With DFT-PBE, we obtain for GaAlS3 (Cc) (-1.5% biaxial strain in the (001) plane) an effective mass of electrons of 0.38 mₑ.
With DFT-r2SCAN, we obtain for Ba3HfTi2O9 (Amm2) a formation energy from the elements of -3.55 eV atom⁻¹.
With B3LYP, we obtain for ordered Cd0.5Zn0.5O (P3m1) a theoretical Eg (direct) of 1.534 eV.
Calculations on RbFeGeO4 (Pnma) with PBE+U yield a magnetization M of 0.00 μB/atom.
With SevenNet-l3i5 (machine-learned potential), we obtain for YMn6Sn6 (Y166) (P6/mmm) (+2.4% uniaxial strain along [0001], other dimensions held) an E_strain of 6.099 meV atom⁻¹ and an applied uniaxial stress (σ > 0 for tension) of 4.307 GPa.
Calculations on a 2D sheet of GeCrTe3 (+3.6% biaxial strain in its plane) with TPSS yield a theoretical energy band gap of 0.79 eV.
Calculations on B2NP (P-3m1) with PW91 (remark: doubtful: it includes the strain energy of another functional's geometry) yield a formation energy from the elements of 1.20 eV atom⁻¹.
Calculations on NbS2 (niobium disulfide) (P42/mnm) with DFT-PBE (remark: doubtful: it includes the strain energy of another functional's geometry) yield a formation energy from the elements of -0.90 eV atom⁻¹. As measured, NbS2 (phase not stated) has a formation enthalpy of -356 kJ/mol (298.15 K).
Calculations on GaAlNSb (R3m) with r2SCAN+rVV10 yield a density of electronic states g(E) within roughly 0.2 eV on either side of the Fermi level of 0.183 states/eV per atom.
Calculations on a 2D sheet of CuI (copper iodide) (-1.5% uniaxial strain in its plane, at right angles to a shortest lattice vector) with GFN1-xTB (tight binding) yield an E_strain of 0.863 meV atom⁻¹ and a uniaxial membrane stress (negative in compression) of -0.381 N/m.
Calculations on ordered YTa0.5Nb0.5O4 (P2) (at 4 GPa) with DFT-r2SCAN yield an orientationally averaged effective hole mass (harmonic average) of 1.805 mₑ.
With LAK, we obtain for Hf2NbTa2C5 (Imm2) a mean atomic volume of 11.9 A^3/atom.
Calculations on ScVAlC (P-6m2) (-3% uniaxial strain along [11-20]) with DFT-PBEsol yield a density of electronic states g(E) within roughly 0.2 eV on either side of the Fermi level of 0.513 states/eV per atom, an E_strain of 9.193 meV atom⁻¹ and an applied uniaxial stress (σ > 0 for tension) of -7.113 GPa.
With PBE+U, we obtain for VBi4Al7O18 (P2) a lattice parameter along the a axis of 7.826 Å, a cell parameter along the b axis of 5.840 Å, a lattice parameter c of 8.289 Å and a ∠(a, c) of the conventional cell of 90.10 °.
With PET-OMAD-S+D3(BJ) (machine-learned potential), we obtain for ordered Cd0.5Hg0.5Cl0.75I1.25 (Pmm2) (remark: doubtful: it relaxed to a cell whose proportions differ from the given one's by over 8%) a formation energy from the elements of -0.78 eV atom⁻¹.
Calculations on cubic SrRuO3 (Pm-3m) with WC yield a mean atomic volume of 12.1 A^3/atom. When SrRuO3 (Pnma) is measured, the volume is 12.08 Å³/atom (diffraction).